According to HSE06@PBE, B20 RuGe has a computed smallest direct gap of 0.502 eV. Experimentally, RuGe (P213) has a band gap of 0.15 eV (B20 cubic, ceramic, electrical resistivity). According to LDA, ZrHf<sub>3</sub>O<sub>8</sub> in Cmmm has a bulk modulus of 233 GPa. At the PET-OMat-S (machine-learned potential) level, Mg<sub>2</sub>MnRhNi<sub>4</sub>C<sub>2</sub> in I4/mmm (remark: not the ground state) shows a volume of 11.5 Å³ per atom. According to PET-OMAD-S (machine-learned potential), W5GeSi9 in Imm2 (-1.2% uniaxial strain along [010]) has a volume of 13.4 Å³ per atom.